Computed values

## YFe2Ge2 (space group I4/mmm), +2.25% biaxial strain in the (001) plane, other dimensions held
MVS results
net magnetization: 1.00 Bohr magnetons per atom

## monoclinic HfReSe₃Te (space group No. 6)
optB88-vdW results
remark: doubtful: it includes the strain energy of another functional's geometry
formation energy: -0.54 eV atom⁻¹

## hexagonal EuGaPb (space group No. 194)
SevenNet-0 (machine-learned potential) results
C44: 17.56 GPa
Poisson's ratio from the Hill-averaged bulk and shear moduli: 0.372
polycrystalline longitudinal sound velocity: 2.559 km s⁻¹
transverse wave speed cT in a polycrystalline solid: 1.155 km s⁻¹
Debye temperature from elastic wave velocities: 126.3 K

## orpiment (arsenic trisulfide) (space group No. 14), (010) plane strained biaxially by -2%
r²SCAN+D3(BJ) results
volume per atom: 22.8 Å³ per atom
observed: unstrained As2S3 (P21/c): volume = 23.38 Å³/atom (diffraction)

## cubic KReF₆ (space group No. 225), ε = +3% along [110], all other strain components zero
GGA-PBEsol results
mean nearest-neighbor separation: 1.982 angstrom
minimum distance from F to its nearest neighbors: 1.892 angstrom
longest F–X distance (X = first-shell neighbor): 1.892 angstrom

## rhombohedral Hg₂Zn₃Te₅ (space group No. 160)
HSE results
theoretical energy band gap: 0.97 eV

## bcc hafnium
r²SCAN results
cell length a: 3.539 angstrom
crystal density: 13.38 g/cm³
mean nearest-neighbor separation: 3.065 angstrom
observed: a = 3.615 Å (β, A2 (bcc), high-temperature phase), density = 12.61 g/cm³ (bcc, 2273 K)

## monoclinic C₁₄H₂₄Ge₂ (space group No. 12)
sX-LDA results
theoretical lowest direct band-gap energy E_dir: 5.257 eV